DFT results

crystal; space group; case; functional; remark; result; experiment
Sc2Ni2Si; Immm; (100) surface, 5.8 Å film; r2SCAN+rVV10; -; surface energy γ 2.1 J/m2; -
Mg4Ac4Ge4IBr3; #6; -; PET-OMat-S (machine-learned potential); doubtful: it includes the strain energy of another functional's geometry; energy relative to the composition-weighted average of MgAcGeBr and MgAcGeI in their R-3m forms -0.037 meV atom⁻¹; -
CaBiO2Cl; #11; (110) surface plane, d_slab = 10.2 Å; DFT (PBEsol); -; surface energy γ 0.5 J/m2; -
CdBeHg2Te4; #121; -; r2SCAN+D4; -; electron band mass 0.07 mₑ; -
Ni2Sn2Sb; P21/m; -; DFT (LDA); -; computed E_gap 0.0 eV; -
AgHg2AlS4; #121; -; BLYP; -; "computed largest energy gap near the Fermi level 0.440 eV; computed E_gap (HOMO-LUMO) 0.440 eV"; -
chalcopyrite zinc silicon arsenide; -; -; DD-PBE0; -; "computed largest energy gap near the Fermi level 1.526 eV; computed E_gap (HOMO-LUMO) 1.526 eV"; band gap 1.7 eV
GaAl2In3P3Sb3; #25; -; DFT (LDA); -; computed E_gap 0.0 eV; -
Pt2Cu4Al; Cm; -; DFT (r2SCAN); -; density of states within about 0.4 eV of the Fermi energy 0.372 states/eV per atom; -
LaSn; -; (001)-oriented film, approximately 13 Å thick, with Eu on the outermost La sites; HSEsol; -; net magnetic moment μ 1.3 μB per atom; -
MgWO4; C2/c; sheet, 1 layer; r2SCAN+D3(BJ); -; hole conductivity effective mass (directional harmonic mean) 1.021 mₑ; -
Sr2IrO3; #71; (100) surface plane, d_slab = 3.6 Å; hybrid DFT (HSE06); -; density of states within about 0.2 eV of the Fermi energy 0.446 states/eV per atom; -